{"formula": "MnZnCu2Te4", "sg": "P-42m", "xc": "PBEsol", "remark": "not the ground state", "calculated band gap [eV]": 0.00}
{"formula": "PbZn3SSe3", "sg": "Pmm2, #25", "case": "+1.5% uniaxial deformation along [010]", "xc": "HSE06", "calculated band gap [eV]": 1.43}
{"formula": "RuOCl2", "sg": "Immm, #71", "case": "external pressure of 6 GPa", "xc": "HSE06+D3(BJ)", "calculated band gap [eV]": 0.00}
{"formula": "CsKNaYCl6", "sg": "F-43m, #216", "case": "cell parameters taken from CsRbNaYCl6", "xc": "optB88-vdW", "calculated band gap [eV]": 5.02}
{"formula": "La3FeAl2O9", "sg": "Cmmm", "case": "+0.8% uniaxial strain along [010]", "xc": "r2SCAN", "calculated band gap [eV]": 0.38}
{"formula": "C16H11ISe", "sg": "P1", "xc": "DD-r2SCANH", "calculated band gap [eV]": 2.76}
{"formula": "Ta4AlW5", "sg": "P4/mmm, #123", "case": "+2.4% equibiaxial strain in (100)", "xc": "r2SCAN", "calculated band gap [eV]": 0.00}
{"formula": "Cr2Co3Sn2", "sg": "R3m, #160", "case": "+2% equibiaxial strain in (0001), other strain components zero", "xc": "PBEsol", "calculated band gap [eV]": 0.00}
{"formula": "Co4Pt5Cd", "sg": "P4/mmm, #123", "xc": "LDA", "calculated band gap [eV]": 0.00}
{"formula": "lead(II) oxide", "sg": "F-43m, #216", "xc": "ωB97X", "calculated band gap [eV]": 4.88, "experimental value": "PbO (tetragonal alpha-PbO, P4/nmm): band gap 1.9 eV (optical measurement)"}
{"formula": "Hg3Zn3Se4Te2", "sg": "P3m1, #156", "xc": "SCAN+rVV10", "calculated band gap [eV]": 0.00}
{"formula": "Rh8Ga", "sg": "I4/mmm", "case": "on the lattice of Mn8Ga", "xc": "optPBE-vdW", "calculated band gap [eV]": 0.00}